First-principles data

crystal & space group & system & lab value & method & remark & result \\
\hline
BaCaSr4In2O2 & I4/mmm & - & - & DFT-PBEsol & - & aggregate shear-wave velocity V$_S$ 2.214 km s⁻¹; Debye temperature derived from elastic moduli 244.2 K \\
K2ZrWO6 & Fm-3m & - & - & DFT-r2SCAN & - & calculated energy gap 2.32 eV \\
ordered Ge$_{0.5}$Si$_{2.5}$N$_4$ & F$\bar{4}$3m, no. 216 & at 6 GPa & - & G0W0+BSE & - & refractive index at 589 nm including excitonic effects 2.263 \\
TaNbW6 & Cmmm & - & - & PET-OMat-S (machine-learned potential) & - & atomic volume 16.6 Å3/atom \\
EuAgBi & P6$_3$mc, no. 186 & - & - & vdW-DF-cx+U & - & magnetization M 2.34 μB/atom \\
cubic Nb$_3$Sn & - & - & volume 18.49 Å³/atom (diffraction) & DFT (LDA) & - & atomic volume 17.8 Å3/atom \\
Ti2V3CN4 & P-6m2 & - & - & DFT-HSE06 & doubtful: it includes the strain energy of another functional's geometry & enthalpy of formation -1.07 eV per atom \\
Au$_4$In$_3$ & I4/mmm, no. 139 & - & - & DFT-r2SCAN & - & theoretical density 13.24 g/cm³; mean NN distance 2.764 Å; a-axis length 3.807 Å; c 19.60 Å; mean In-site bond distance (CN = 10) 2.998 Å \\
In$_4$NP$_2$As & R3m, no. 160 & at 6 GPa & - & DFT-r2SCAN & - & atomic volume 22.1 Å3/atom \\
SrHfO$_3$ & R$\bar{3}$, no. 148 & +1% biaxial strain in the (0001) plane & unstrained SrHfO3 (perovskite): density 7.74 g/cm³ (from unit-cell volume) & DFT-r2SCAN & - & a-axis length 5.704 Å; c 15.93 Å; theoretical density 6.973 g/cm³; mean NN distance 2.141 Å; minimum first-shell coordination distance d$_{min}$ of O 2.060 Å; maximum first-shell O–neighbour separation r$_{max}$ 2.165 Å \\
Ga$_2$Al$_3$O$_8$ & C2/m, no. 12 & -2% biaxial strain in the (010) plane & - & DFT-HSE06 & - & calculated energy gap 0.00 eV \\
KBe4As3 & P4/mmm & - & - & DFT-r2SCAN & - & a-axis length 3.767 Å; c 9.827 Å; theoretical density 3.571 g/cm³; mean NN distance 2.420 Å \\